rev-vdW-DF2 gives ZrI2 [P-3m1, No. 164] a volume of 30.7 Å³ per atom. When ZrI2 (P21/m) is measured, the volume is 31.61 Å³/atom (diffraction).

HISS gives PbCu2O3 [Cmmm, No. 65] a calculated band gap of 0.00 eV.

HSE06 hybrid DFT predicts that Sc4Tl4Te7Se [R3m] has a calculated smallest direct gap of 0.940 eV.

HSEsol gives Cs2SO3 [P-3m1, No. 164] a calculated smallest direct gap of 5.674 eV.

DFT-LDA predicts that CaRhCl6 [R-3, No. 148] has a density of states within about 0.2 eV of the Fermi level of 0.780 states/eV per atom.

rVV10 gives HfSHCl [R3m] (remark: without LO-TO splitting) a top optical phonon of 1324 cm⁻¹.

r2SCAN meta-GGA gives VRh [Cmmm] (-1.5% uniaxial strain along [010]) a lattice constant a of 5.780 Å, a lattice constant b of 6.602 Å, a lattice constant c of 2.802 Å, a density of 9.556 g/cm³, a mean distance to the nearest neighbour of 2.483 Å and a shortest distance from V to its first shell of neighbours of 2.344 Å.

PET-OMat-S+D3(BJ) (machine-learned potential) predicts that C10H18Br2N4S2Sn [P-1, No. 2] has a volume of 11.5 Å³ per atom. When it is measured, the volume is 11.75 Å³/atom (293 K, diffraction).

r2SCAN meta-GGA predicts that Zr6ZnSb2 [P-62m] (at 2 GPa) has a density of states within about 0.2 eV of the Fermi level of 0.531 states/eV per atom.

DFT (PBEsol) gives Pt2Cu2Zn [R-3m, No. 166] an energy of formation of -0.10 eV per atom.

PBE0-1/3 predicts that SrAl2ZrO6 [R32, No. 155] has a calculated smallest direct gap of 6.608 eV.

r2SCAN meta-GGA gives YAl3N4 [R3m, No. 160] a calculated smallest direct gap of 3.225 eV.

PET-MAD-S 1.6 (machine-learned potential) predicts that CsCl-type HfRu has a volume of 17.0 Å³ per atom. In the lab, it shows a volume of 16.77 Å³/atom (diffraction).

SCAN gives ZrTe [Fm-3m, No. 225] a density of states within about 0.2 eV of the Fermi level of 0.995 states/eV per atom, a mean Fermi velocity of 6.027 10⁵ m/s and an energy relative to the P-6m2 structure of 461.3 meV/atom.

AM05 predicts that BaMg2LaNi [P4/mmm] has a volume of 28.1 Å³ per atom.

r2SCAN meta-GGA gives TaMo7 [P4/mmm] (-2.4% uniaxial strain along [110]) a volume of 15.7 Å³ per atom.